We ran HSE06+D3 on BaGd2CuO5 (Pnma) (remark: of the electrons alone, at long wavelengths) and found that its index of refraction is 2.09 and its birefringence is 0.0620.
We ran HSE06+D3 on GaP (gallium(III) phosphide) (remark: without LO-TO splitting) and found that its top zone-centre optical mode is 378 cm-1. In experiments on GaP (F-43m), the highest zone-centre phonon is 366 cm⁻¹ (300 K, infrared reflectivity).
We ran r²SCANh on antifluorite dirubidium oxide and found that its theoretical band gap E_g is 2.5 eV.
When rock-salt LiBr (Fm-3m) is calculated with optB88-vdW, the second-order elastic constant C33 is 49.2 GPa, the second-order elastic constant C44 is 20.7 GPa and the second-order elastic constant C66 is 20.7 GPa. Experiment gives it a C44 of 19.1 GPa (rock salt, single crystal).
We ran DFT (LDA) on K4Nb2S11 (Pca21) and found that its formation energy per atom is -1.0 eV/atom.
We ran AM05 on AlB2-type scandium diboride and found that its mean atomic volume is 10 A^3/atom. Experimentally, it has a volume of 10.08 Å³/atom (diffraction).
We ran G0W0 from r²SCAN on orthorhombic MgFe2O4 (magnesium ferrite) (Imma, no. 74) (on the r2SCAN+U structure) and found that its theoretical minimum direct energy gap is 2.85 eV.
When rutile FeF2 (P42/mnm) is calculated with r²SCAN+D4, the a-axis length is 4.639 Å and the lattice parameter c is 3.324 Å. In experiments on FeF2 (P42/mnm), a = 4.697, c = 3.309 Å (rutile).
We ran PBE+U on NiSO4·H2O (C2/c) and found that its formation energy per atom is -1.5 eV/atom.
We ran CAM-B3LYP on orthorhombic BiSeI (bismuth selenide iodide) (Pnma, no. 62) (on the r2SCAN+rVV10 structure) and found that its theoretical minimum direct energy gap is 4.65 eV. In the lab, BiSeI (Pnma) shows a smallest direct gap of 1.39 eV (film, room-temperature photoluminescence peak).
When M-type hexaferrite PbFe12O19 is calculated with DFT-PBEsol, the formation energy per atom is -1.3 eV/atom.
When orthorhombic Ba5(BO3)3F (Pnma, no. 62) is calculated with HSEsol, the formation energy per atom is -3.1 eV/atom.
We ran MS2 on tetragonal NdB4 (neodymium tetraboride) (P4/mbm, no. 127) and found that its mean atomic volume is 11 A^3/atom. When it is measured, the volume is 10.56 Å³/atom (diffraction).
We ran optB88-vdW on Heusler Ni2NbGa (Fm-3m) and found that its formation energy per atom is -0.3 eV/atom.
We ran r²SCAN+D3 on tetragonal UB4 (uranium tetraboride) (P4/mbm, no. 127) and found that its mean atomic volume is 10 A^3/atom. When it is measured, the volume is 9.96 Å³/atom (diffraction).
When α-KNO3 (Pnma) is calculated with revPBE+D3, the mean atomic volume is 17 A^3/atom. Measurements on it find a volume of 15.96 Å³/atom (298 K, diffraction).